Calculated properties

Formula, Symmetry, Case, Method, Remark, Result, measured
SrCuO2, P42/mmc, -, r²SCAN+U, -, calculated band gap 0.83 eV, SrCuO2 (phase not stated): optical gap 1.8 eV
Cu2ZrGeO6, P1, -, r2SCAN, -, E_f -1.84 eV per atom, -
FeNi4, I4/m, (121) surface plane, r2SCAN, -, surface energy σ 2.15 J/m², -
Ni4B3, C2/c, -, r2SCAN, -, E_f -0.28 eV per atom, "Ni4B3 (orthorhombic, Pnma): formation enthalpy -179.1 kJ/mol, or -0.2652 eV/atom (298 K)"
Cu3O4, P-1, -, HSE06, -, calculated Eg (direct) 2.74 eV; mass density 5.91 g/cm^3; formation energy with respect to competing phases 139 meV per atom, -
AlMn3Th2, R-3m, (11-20) surface plane, r2SCAN, -, surface energy σ 1.49 J/m², -
Rb2KZrSeClF4, Imm2, -, "diffusion Monte Carlo on cohesion (with LDA's fixed nodes, against r²SCAN)", -, DMC correction to the cohesive energy 0.05 eV per atom, -
B3Zr7, R-3m, -, r2SCAN, -, mass density 6.31 g/cm^3; formation energy with respect to competing phases 30 meV per atom; cohesive energy (E_coh) 6.29 eV per atom; density of states at the Fermi energy 0.50 per eV per atom, -
CoP2PdSr, Cmme, -, r2SCAN, -, magnetization M 0.28 μ_B/atom, -
MnFe5, P6/mmm, -, r2SCAN, -, maximum local moment m_max 4.05 Bohr magnetons; spontaneous magnetization 2.49 T; absolute value of the spin polarization at EF 74 %; ferromagnetic stabilization energy relative to the lowest competing magnetic order 27 meV per magnetic atom, -
C3Nb3Y, P4/mmm, -, r2SCAN, -, E_f -0.49 eV per atom, -
Ba8CeIr4O24Sn, R-3m, -, r2SCAN, -, mass density 7.60 g/cm^3; formation energy with respect to competing phases 9 meV per atom; cohesive energy (E_coh) 5.35 eV per atom, -
Ga4Si, P2/c, -, r2SCAN, -, calculated band gap 0.00 eV, -
Cu2HfNb, C2, -, r2SCAN, -, mass density 10.65 g/cm^3; formation energy with respect to competing phases 55 meV per atom; cohesive energy (E_coh) 5.23 eV per atom; density of states at the Fermi energy 0.75 per eV per atom, -
Fe3Mn, Pm-3m, -, r2SCAN, -, mass density 7.81 g/cm^3; formation energy with respect to competing phases 112 meV per atom; cohesive energy (E_coh) 4.19 eV per atom; density of states at the Fermi energy 0.50 per eV per atom, -
CrCuFePtW4, P-1, -, r2SCAN, -, E_f -0.03 eV per atom, -
B4N4Se3, P2, -, HSE06, -, calculated Eg (direct) 2.68 eV, -
VCu, Cmmm, -, r2SCAN, -, mass density 7.70 g/cm^3; formation energy with respect to competing phases 15 meV per atom; cohesive energy (E_coh) 4.27 eV per atom; density of states at the Fermi energy 0.64 per eV per atom, -
Li3O, P-3m1, -, r2SCAN, -, V/N 11.3 A^3/atom, -
FeInIrS5, P-1, -, r²SCAN+rVV10, -, mass density 5.83 g/cm^3; formation energy with respect to competing phases 78 meV per atom; cohesive energy (E_coh) 4.36 eV per atom, -
HfB4O8, Pnma, -, HSE06, -, magnetization M 0.00 μ_B/atom, -
B2Ti3Y2, P63/mmc, -, r2SCAN, -, E_f -0.22 eV per atom, -
B3BaC2N, C2/c, -, HSE06, -, calculated band gap 0.00 eV, -
half-Heusler magnesium silver antimonide, -, -, r²SCAN+rVV10, -, V/N 22.7 A^3/atom, MgAgSb (I-4c2): volume 22.27 Å³/atom (diffraction)
beta-gallium monosulfide, -, non-spin-polarized, r²SCAN+rVV10, -, V/N 21.6 A^3/atom, GaS (P63/mmc): volume 21.57 Å³/atom (diffraction)
Ge4Nb5, Pnma, -, "PBEsol+DMFT at 600 K with a fixed double counting, paramagnetic", -, DMFT-calculated electronic gap of the paramagnet 0.0 eV; DMFT mass renormalization 1.11; Sommerfeld constant per formula unit calculated within DMFT 15.0 mJ/(mol K²); largest equal-time local moment along one axis in DMFT 1.75 Bohr magnetons; largest dynamically screened local magnetic moment along a single axis in the paramagnetic phase (DMFT) 0.11 Bohr magnetons, -
Au2F6O2, P-1, -, r²SCAN+rVV10, -, V/N 13.9 A^3/atom, -
FeGa2Sn, P-1, -, r2SCAN, the magnetic order is undecided, maximum local moment m_max 2.78 Bohr magnetons; spontaneous magnetization 0.36 T; absolute value of the spin polarization at EF 18 %; ferromagnetic stabilization energy relative to the lowest competing magnetic order 2 meV per magnetic atom, -
As2Cs2Ni, Cmcm, -, r2SCAN, -, E_f -0.31 eV per atom, -
MgCd3Te4, P-43m, -, r²SCAN+rVV10, -, mass density 5.28 g/cm^3; formation energy with respect to competing phases 2 meV per atom; cohesive energy (E_coh) 2.62 eV per atom, -
Be2H6Mg, P21, -, r2SCAN, -, first-step weight loss due to H2 release 8.33 %, -
LuReN3, Pnma, (121) surface, r2SCAN, -, surface energy σ 1.29 J/m², -